Computed values

VTi3O8 in No. 115 (-3% uniaxial strain along [001]) was studied in MACE-MPA-0 (machine-learned potential), where its volume equals 11.6 Å³ per atom.
NbTi3ZrN5 in No. 107 was studied in PET-OMat-S (machine-learned potential), where its volume equals 10.5 Å³ per atom.
ordered SnSi1.5Ge0.5C2 in No. 160 was studied in rev-vdW-DF2, where its volume equals 14.8 Å³ per atom.
Within SevenNet-0+D3(BJ) (machine-learned potential), TaInSr2O6 in No. 225 is found to have a volume of 13.8 Å³ per atom. In experiments on TaInSr2O6 (Fm-3m), the volume is 13.84 Å³/atom (diffraction).
ordered Ge2.5Si0.5N4 in No. 216 (+1.5% uniaxial strain along [111]) was studied in PET-OMat-S (machine-learned potential), where its volume equals 10.0 Å³ per atom.
ordered K0.5Li0.5TaO3 in No. 146 was studied in SevenNet-0+D3(BJ) (machine-learned potential), where its volume equals 12.3 Å³ per atom.
MoW2GeSi5 in No. 8 was studied in r²SCAN, where its volume equals 13.7 Å³ per atom.
LiSbCrO4 in P4322 was studied in PBE+U, where its volume equals 11.8 Å³ per atom.
ceria (CeO2) (-1% biaxial strain in the (001) plane) was studied in PET-OMat-S+D3(BJ) (machine-learned potential), where its volume equals 13.2 Å³ per atom. Measurements on unstrained CeO2 (Fm-3m) find a volume of 13.20 Å³/atom (diffraction).
Sr2TiRuO6 in I4/m was studied in MACE-MPA-0 (machine-learned potential), where its volume equals 12.5 Å³ per atom.
Within PBE, ordered Cd0.25Zn0.75S0.25Te0.75 in No. 6 is found to have a volume of 28.5 Å³ per atom.
Within rev-vdW-DF2, tetragonal SnO (started as P4/nmm) is found to have a volume of 17.9 Å³ per atom. As measured, it has a volume of 17.46 Å³/atom (diffraction).
ordered Hf0.25Zr0.25Ti0.5O2 in No. 82 (-1.2% biaxial strain in the (001) plane) was studied in MACE-MPA-0 (machine-learned potential), where its volume equals 10.9 Å³ per atom.
Within WC, ordered Ta0.5Nb0.5P in No. 44 is found to have a volume of 15.6 Å³ per atom.
3C-SiC was studied in rSCAN, where its volume equals 10.3 Å³ per atom. Experimentally, it has a volume of 10.35 Å³/atom (diffraction).
tetragonal ZrSrO3 was studied in rigid-ion Morse (force field), where its volume equals 14.1 Å³ per atom. When ZrSrO3 (Pnma) is measured, the volume is 13.79 Å³/atom (diffraction).
Within SCAN, B1 RbCl (at 4.5 GPa) is found to have a volume of 30.0 Å³ per atom. In experiments on RbCl (Fm-3m) at ambient pressure, the volume is 35.63 Å³/atom (diffraction).
RbBe2BO3F2 in R32 (-2% uniaxial strain along [0001]) was studied in PET-OMAD-S (machine-learned potential), where its volume equals 12.4 Å³ per atom. In the lab, unstrained RbBe2BO3F2 (R32) shows a volume of 12.53 Å³/atom (293 K, diffraction).
TaLiO3 in No. 15 was studied in MACE-MPA-0 (machine-learned potential), where its volume equals 12.5 Å³ per atom. Measurements on TaLiO3 (R3c) find a volume of 10.56 Å³/atom (diffraction).
Within r²SCAN, ilmenite NaSbO3 in No. 148 is found to have a volume of 12.9 Å³ per atom. When NaSbO3 (R-3) is measured, the volume is 12.92 Å³/atom (diffraction).
Fe4O5 in Cmcm was studied in MACE-MPA-0 (machine-learned potential) (remark: not the ground state), where its volume equals 10.7 Å³ per atom. In the lab, Fe4O5 (Cmcm) shows a volume of 9.94 Å³/atom (diffraction).
Within PET-MAD-S 1.6+D3(BJ) (machine-learned potential), BiSb3Se3Te3 in R3m (-1.6% uniaxial strain along [100]) is found to have a volume of 30.2 Å³ per atom.
Within PBE+D3(BJ), ordered In0.5Ga0.5S in No. 187 is found to have a volume of 23.7 Å³ per atom.
PbSnBa2O6 in No. 123 was studied in MACE-MPA-0 (machine-learned potential), where its volume equals 15.6 Å³ per atom.
Within PBEsol, VTa3O10 in No. 6 is found to have a volume of 13.4 Å³ per atom.
WNbO5 in No. 38 (-2.4% biaxial strain in the (001) plane) was studied in PBE, where its volume equals 13.3 Å³ per atom.
HgBa2CuO4 in P4/mmm (+1% uniaxial strain along [100]) was studied in MACE-MPA-0 (machine-learned potential), where its volume equals 19.1 Å³ per atom.
B20 AlPt in No. 198 was studied in EAM (force field), where its volume equals 15.3 Å³ per atom.
Within PET-OMat-S+D3(BJ) (machine-learned potential), MnCdS2 in No. 8 (+0.8% uniaxial strain along [100]) is found to have a volume of 23.1 Å³ per atom.
AgCdPO4 in No. 63 (-0.5% biaxial strain in the (001) plane) was studied in PET-OMAD-S (machine-learned potential), where its volume equals 12.3 Å³ per atom.
CuInP2O6 in No. 5 was studied in PBE+D3(BJ), where its volume equals 12.6 Å³ per atom.
Within r²SCAN, AlGa2SbAs2 in No. 156 (-3% uniaxial strain along [11-20]) is found to have a volume of 24.6 Å³ per atom.